First-principles data

* RbH [Cmcm]: HSE06 calculated Eg 3.66 eV; vs experimental value: RbH (Fm-3m): band gap 4.91 eV (powder, optical transmission)
* KAg2As [P4/nmm]: HSE06 with spin-orbit coupling calculated Eg 1.34 eV
* HfVSi [P4/nmm]: r²SCAN calculated Eg 0.00 eV
* Pb₂Ru(CN)₆ [P3̄]: r2SCAN+rVV10 calculated Eg 3.81 eV
* TiO(SO₄) [Pnma]: r²SCAN calculated Eg 2.60 eV
* Lu₂AgAuO₄ [P2/m]: HSE06 calculated Eg 3.52 eV
* sulvanite-type Cu₃NbSe₄: DD-r2SCANH with spin-orbit coupling calculated Eg 2.47 eV; vs experimental value: band gap 2.17 eV (powder, diffuse reflectance edge)
* vacancy-ordered double perovskite Cs₂PdBr₆: HSE06 calculated Eg 1.50 eV; vs experimental value: band gap 1.6 eV (vacancy-ordered perovskite, direct)
* Rb₂HfSb₂O₆ [R3̄m]: HSE06 calculated Eg 4.56 eV
* RbLuO₂ [R3̄m]: DD-r2SCANH with spin-orbit coupling calculated Eg 6.31 eV
* LiBiSe₂ [I4₁/amd]: HSE06 calculated Eg 0.83 eV
* CsInCl₃ [Fm3̄m]: r2SCAN+rVV10 calculated Eg 1.59 eV; vs experimental value: CsInCl3 (charge-ordered distorted double perovskite, I4/m): optical gap 3.0 eV (300 K, optical absorbance)
* K2AgAsBr6 [Fm-3m]: HSE06 calculated Eg 1.31 eV
* K₂PdCl₄ [P4/mmm]: r2SCAN+rVV10 calculated Eg 1.64 eV; vs experimental value: optical gap 1.83 eV (single crystal, 8 K, optical absorption)
* Tl2SeO3 [P-3]: DD-r2SCANH with spin-orbit coupling calculated Eg 3.64 eV
* K₂LiCuTe₂ [P4̄m2]: r2SCAN+rVV10 calculated Eg 1.56 eV